First-principles data

defect chalcopyrite Al2Se4Zn; vdW-DF-cx; volume 23.6 Å³/atom; vs measured: volume = 23.58 Å³/atom (diffraction)
Mg4PdPt4 [I4/mmm, tetragonal]; DFT (r2SCAN); volume 15.4 Å³/atom
Cd7LiO32PdRh15 [Cm, monoclinic]; DFT (r2SCAN); volume 12.1 Å³/atom
Ni2Pt2Rh [I4mm, tetragonal]; DFT (r2SCAN); volume 13.3 Å³/atom
HfO4Rb4 [P-1, triclinic]; DFT (r2SCAN); volume 22.8 Å³/atom
C40 VSi2 [P6222]; DFT (r2SCAN); volume 12.5 Å³/atom; vs measured: volume = 12.82 Å³/atom (diffraction)
InLiO4Si olivine; r2SCAN+rVV10; volume 10.9 Å³/atom; vs measured: volume = 11.02 Å³/atom (293 K, diffraction)
NaYSi [Cmcm]; r2SCAN+rVV10; volume 26.1 Å³/atom
Ni4PSi [P4/mmm, tetragonal]; DFT (r2SCAN); volume 11.9 Å³/atom
AlLiSe2 [Pna2_1, orthorhombic]; DFT (r2SCAN); volume 23.3 Å³/atom
Cu3Rb3Sb2 [R-3m, rhombohedral]; r2SCAN+rVV10; volume 30.2 Å³/atom
CsNO2 [Cmcm, orthorhombic]; r2SCAN+rVV10; volume 20.0 Å³/atom
O16PbSi4Zr3 [C222, orthorhombic]; r2SCAN+rVV10; volume 11.0 Å³/atom
B4IrZr [Cmmm, orthorhombic]; DFT (r2SCAN); volume 9.7 Å³/atom
Ho2Ni2Sc [P4/mbm, tetragonal]; DFT (r2SCAN); volume 20.1 Å³/atom
AlBrS [I2_12_12_1, orthorhombic]; r2SCAN+rVV10; volume 26.0 Å³/atom